Simulation summary

According to r2SCAN+rVV10, GaTe [C2/m] (remark: has imaginary modes) has a most imaginary phonon frequency of -13 cm-1 and a highest phonon frequency of 286 cm-1. According to DFT (r2SCAN), hexagonal Pb₇Br₂F₁₂ [No. 174] has a powder d of 0.33 pm/V, a largest d with pump and harmonic polarised alike of 0.48 pm/V and a Miller ratio of 0.014 pm/V. According to DFT (r2SCAN), orthorhombic SiS₂ [No. 33] (at 300 K) has a lattice thermal conductivity of 7.1 W/(m K), an isotopically pure lattice thermal conductivity of 7.2 W/(m K), a lattice thermal conductivity in 100 nm grains of 4.5 W/(m K), a lattice thermal diffusivity of 4.6 mm²/s, an isochoric heat capacity of 1.53 MJ/(m³ K) and a heat capacity weighted anharmonic linewidth percent of frequency of 0.86. According to DFT (r2SCAN), cubic AlTi₇N₈ [No. 225] (remark: has imaginary modes; without LO-TO splitting) has a highest zone-center phonon of 634 cm-1. At the DFT (r2SCAN) level, Ca2PtO4 [Cmmm] (at 300 K) shows a cubic forces at classical thermal displacements percent of harmonic of 16, a four phonon percent of heat carrying phonons scattering of 5 and a tunnelling percent of conductivity of 1. According to DFT (r2SCAN), BaRu2Ge2 [Fddd] has a plasma energy of 1.7 eV, a root mean square Fermi speed of 0.26 ×10⁶ m/s, a coupling weighted logarithmic mean phonon energy of 14 meV, a coupling weighted root mean square phonon energy of 19 meV, a lambda times mean square phonon energy of 70 meV² and a phonon energy below which half of lambda lies of 14 meV. According to r2SCAN+rVV10, TlErS2 [R-3m] (at 300 K) has a lattice thermal conductivity (a) of 2.3 W/(m K), a lattice thermal conductivity (b) of 2.3 W/(m K) and a lattice thermal conductivity (c) of 1.3 W/(m K). At the DFT (r2SCAN) level, orthorhombic BaTm₂ZnO₅ [No. 62] shows a strongest infrared line of 282 cm-1, a strongest infrared line's intensity of 1145 km/mol, a total infrared intensity of 6447 km/mol and a highest polar longitudinal frequency of 616 cm-1. According to DFT (r2SCAN), hexagonal Ga₅O₇(OH) [No. 186] (at 300 K) has a lattice thermal conductivity within one 100 nm grain (a) of 4.9 W/(m K), a lattice thermal conductivity within one 100 nm grain (b) of 4.9 W/(m K) and a lattice thermal conductivity within one 100 nm grain (c) of 3.6 W/(m K). At the DFT (r2SCAN) level, monoclinic Gd₂Si₂O₇ [No. 14] (at 600 K) shows a frequency below which heat is carried in 100 nm grains (50%) of 59 cm-1 and a frequency below which heat is carried in 100 nm grains (90%) of 289 cm-1. According to DFT (r2SCAN), 3R-AgGaO₂ has a compliances at 0 K (S11 + S12) of 3.14 1/TPa, a compliances at 0 K (S13) of -0.55 1/TPa and a compliances at 0 K (S33) of 2.49 1/TPa. At the DFT (r2SCAN) level, trigonal Ba₃Mg₂Cu₂P₄ [No. 164] shows a formation energy of -1.0 eV/atom. According to HSE06 + SOC, p-type carriers in hexagonal CsPb(CO₃)F [No. 187] has a highest power factor over relaxation time (with a coefficient of at least 100 microvolt per K, 300 K) of 9.3 ×10¹⁰ W/(m K² s). According to hybrid DFT (HSE06), M-LiTa₃O₈ has an electronic permittivity of 4.42, a refractive index of 2.10, a birefringence of 0.109, a reflectance below the gap of 0.126 and an electronic polarisability of 17.5 Å³ per formula unit. At the r2SCAN and HSE06 level, tetragonal RbNi(CN)₂Cl [No. 139] (remark: has imaginary modes) shows an electronic permittivity of 2.87, a refractive index of 1.69, a birefringence of 0.036, a reflectance below the gap of 0.066, an electronic polarisability of 12.5 Å³ per formula unit and a highest polar longitudinal frequency of 2208 cm-1. According to DFT (r2SCAN), monoclinic Zn₂Te₃O₈ [No. 15] has a static dielectric constant of 17. In experiments on Zn2Te3O8 (C2/c), the static permittivity is 16.2 (polycrystal, microwave measurement). According to r2SCAN and r2SCAN+rVV10, triclinic ZnGa₂TeSe₃ [No. 1] (remark: signs depend on the cell's orientation) has an ions' part of the Pockels coefficient (r41) of 0.28 pm/V, an ions' part of the Pockels coefficient (r63) of 0.15 pm/V, an ions' part of the Pockels coefficient (r52) of 0.22 pm/V, an ions' part of the Pockels coefficient (r23) of 0.25 pm/V, an ions' part of the Pockels coefficient (r11) of 0.35 pm/V and an ions' part of the Pockels coefficient (r53) of 0.35 pm/V. At the HSE06 + SOC level, holes in Y3Ag3SnS8 [R-3m] shows a Seebeck coefficient at 600 K (doping 1e+18 per cm³) of 665 μV/K, a Seebeck coefficient at 600 K (doping 1e+19 per cm³) of 467 μV/K, a Seebeck coefficient at 600 K (doping 1e+20 per cm³) of 270 μV/K and a Seebeck coefficient at 600 K (doping 1e+21 per cm³) of 85 μV/K. At the DFT (r2SCAN) level, calcium ferrite-type SrIn₂O₄ shows a mean linear thermal expansion at 300 K of 9.3 ppm/K, a mean linear thermal expansion from 300 to 1000 K of 10.5 ppm/K, a fully quasi harmonic thermal expansion at 300 K of 9.7 ppm/K, a mean Gruneisen parameter at 300 K of 1.54, a thermal pressure at 300 K of 4.0 MPa/K and a zero point swelling of 0.68 % of volume. At the r2SCAN+rVV10 and r2SCAN level, monoclinic ordered BaTe₀.₂₅Se₀.₂₅S₀.₅ [No. 10] shows a hole Frohlich coupling of 2.54, a hole polaron binding of 65 meV, a hole polaron mass of 1.1 m_e and a mean longitudinal polar phonon of 25 meV. At the hybrid DFT (HSE06) level, monoclinic La₁₁Y₅O₂₄ [No. 5] shows an electronic permittivity of 3.69, a refractive index of 1.92, a birefringence of 0.002, a reflectance below the gap of 0.099 and an electronic polarisability of 78.1 Å³ per formula unit. According to DFT (r2SCAN), orthorhombic ScFe₆Ga₆ [No. 71] has a rms displacement along one axis at 0 K (Sc) of 0.049 Å, a rms displacement along one axis at 0 K (Fe) of 0.039 Å and a rms displacement along one axis at 0 K (Ga) of 0.042 Å. At the r2SCAN+U level, rhombohedral CuCrF₆ [No. 148] shows a formation energy of -2.4 eV/atom. At the DFT (r2SCAN) level, orthorhombic Ca₂HfS₄ [No. 65] shows a rms displacement at 298 K (S, a) of 0.091 Å, a rms displacement at 298 K (S, b) of 0.089 Å and a rms displacement at 298 K (S, c) of 0.085 Å. At the DFT (r2SCAN) level, orthorhombic Ga₅P₃Se₃ [No. 25] shows a percent change of axes for 1 percent of volume (a) of 0.30, a percent change of axes for 1 percent of volume (b) of 0.34 and a percent change of axes for 1 percent of volume (c) of 0.36. According to DFT (r2SCAN), tetragonal Sc₁₁Ge₁₀ [No. 139] (remark: without LO-TO splitting) has a highest zone-center phonon of 329 cm-1. According to r2SCAN + SOC, p-type carriers in hexagonal Ba₃Te₂O₉ [No. 194] has a Seebeck coefficient at 300 K (doping 1e+18 per cm³) of 652 μV/K, a Seebeck coefficient at 300 K (doping 1e+19 per cm³) of 455 μV/K, a Seebeck coefficient at 300 K (doping 1e+20 per cm³) of 268 μV/K and a Seebeck coefficient at 300 K (doping 1e+21 per cm³) of 114 μV/K. At the r2SCAN + SOC level, conduction-band electrons in hexagonal Li₂CuAs [No. 194] (remark: The undoped crystal's own electrons and holes change the coefficient by 10 μV/K or more up to 10²⁰ per cm³ at 300 K, up to 10²⁰ at 600 K and up to 10²¹ at 900 K, and the second set's often at heavier doping and lower temperature too. Those values, of which some even have their sign reversed, hang on the overlap, and on giving electrons and holes the same relaxation time. r2SCAN can close a real gap. HSE06 gives these bands no gap) shows a Seebeck coefficient at 600 K (doping 1e+18 per cm³) of 35 μV/K, a Seebeck coefficient at 600 K (doping 1e+19 per cm³) of 35 μV/K, a Seebeck coefficient at 600 K (doping 1e+20 per cm³) of 34 μV/K and a Seebeck coefficient at 600 K (doping 1e+21 per cm³) of -19 μV/K. According to DFT (r2SCAN), monoclinic NiFeSe₄ [No. 14] has a mean on site force constant (Ni) of 104 N/m, a mean on site force constant (Fe) of 201 N/m and a mean on site force constant (Se) of 161 N/m. According to DFT (r2SCAN), defect chalcopyrite ZnGa2Se4 [I-4] has a mean on site force constant (Zn) of 95 N/m, a mean on site force constant (Ga) of 157 N/m and a mean on site force constant (Se) of 134 N/m. At the HSE06 + SOC level, holes in SrLa2Ta2N6 [I4/mmm] shows a Seebeck coefficient at 900 K (doping 1e+18 per cm³) of 142 μV/K, a Seebeck coefficient at 900 K (doping 1e+19 per cm³) of 437 μV/K, a Seebeck coefficient at 900 K (doping 1e+20 per cm³) of 262 μV/K and a Seebeck coefficient at 900 K (doping 1e+21 per cm³) of 95 μV/K. At the r2SCAN+rVV10 and r2SCAN level, C4H8ClLiO2 [P212121] shows a strongest infrared line of 419 cm-1, a strongest infrared line's intensity of 189 km/mol, a total infrared intensity of 1686 km/mol and a highest polar longitudinal frequency of 3117 cm-1.